Simulation summary

Task: estimate the DFT-PBEsol result for Tl2CdGeTe4 (I-42m, #121).
Answer: mass density 7.575 g/cm³, average distance from each atom to its closest neighbor 2.865 Å, lattice constant a 8.309 Å, length of lattice vector c 7.012 Å and average distance from the Cd site to its 4 nearest neighbors 2.840 Å
In experiments on it, a = 8.383 Å.

Task: estimate the DFT (r2SCAN) result for Co2Pt3Si10 (I4/mmm, #139).
Answer: mass density 7.546 g/cm³, average distance from each atom to its closest neighbor 2.373 Å, lattice constant a 3.853 Å, length of lattice vector c 29.17 Å and average distance from the Pt site to its 8 nearest neighbors 2.484 Å

Q: What does DFT-PBEsol give for ScInGa2S6 (R3, #146)?
A: The mass density is 4.159 g/cm³, the average distance from each atom to its closest neighbor is 2.432 Å, the lattice constant a is 6.298 Å, the length of lattice vector c is 17.14 Å and the average distance from the S site to its 4 nearest neighbors is 2.529 Å.

Task: estimate the DFT-PBE result for CsCl-type CaTl (Pm-3m, #221).
Answer: mass density 6.820 g/cm³, average distance from each atom to its closest neighbor 3.381 Å, lattice constant a 3.904 Å and average distance from the Tl site to its 8 nearest neighbors 3.381 Å
As measured, it has a = 3.855 Å (CsCl type).

Task: estimate the DFT-PBEsol result for WSi3O8 (C2, #5) (remark: doubtful: a missing or small moment may come from starting with too little spin, or none).
Answer: mass density 3.342 g/cm³, average distance from each atom to its closest neighbor 1.644 Å, lattice constant a 7.904 Å, lattice parameter b 6.240 Å, length of lattice vector c 7.984 Å and cell angle beta (conventional cell) 91.31 °

Q: What does DFT-PBEsol give for TiNbCo4 (F-43m) (+3% biaxial strain in the (110) plane)?
A: The mass density is 8.415 g/cm³, the average distance from each atom to its closest neighbor is 2.445 Å, the shortest Co–neighbor distance in the first coordination shell is 2.268 Å, the longest Co bond length in the first coordination shell is 2.416 Å and the ε_zz (z normal to the (110) plane) is -2.096 %.

Q: What does DFT-PBEsol give for GeBiSbS4 (I-4m2, #119)?
A: The mass density is 5.474 g/cm³, the average distance from each atom to its closest neighbor is 2.702 Å, the lattice constant a is 5.478 Å, the length of lattice vector c is 10.75 Å and the S-site bond distance averaged over the first neighbor shell is 2.732 Å.

Q: What does DFT-PBEsol give for Sr2GaTaO6 (Fm-3m, #225)?
A: The mass density is 7.065 g/cm³, the average distance from each atom to its closest neighbor is 2.134 Å, the lattice constant a is 7.887 Å and the average distance from the Ta site to its 6 nearest neighbors is 1.974 Å.

Task: estimate the DFT-PBE result for Hf4Co7Ge6 (Im-3m) (-4.5% biaxial strain in the (001) plane).
Answer: mass density 11.36 g/cm³, average distance from each atom to its closest neighbor 2.428 Å, shortest Ge–neighbor distance in the first coordination shell 2.333 Å, longest Ge bond length in the first coordination shell 2.613 Å and ε_zz (z normal to the (001) plane) 3.969 %

Task: estimate the DFT-PBEsol result for TiSiC2 (P3m1, #156).
Answer: mass density 3.586 g/cm³, average distance from each atom to its closest neighbor 1.929 Å, lattice constant a 3.191 Å, length of lattice vector c 10.50 Å and average distance from the Ti site to its 4 nearest neighbors 2.001 Å

Q: What does r2SCAN+rVV10 give for Ge2InSbS5 (R3m, #160)?
A: The mass density is 4.442 g/cm³, the average distance from each atom to its closest neighbor is 2.561 Å, the lattice constant a is 3.778 Å, the length of lattice vector c is 49.17 Å and the S-site bond distance averaged over the first neighbor shell is 2.728 Å.

Task: estimate the DFT-PBE result for HgSn3S4 (R-3m, #166).
Answer: mass density 5.891 g/cm³, average distance from each atom to its closest neighbor 2.879 Å, lattice constant a 4.111 Å, length of lattice vector c 39.57 Å and average distance from the Hg site to its 6 nearest neighbors 2.852 Å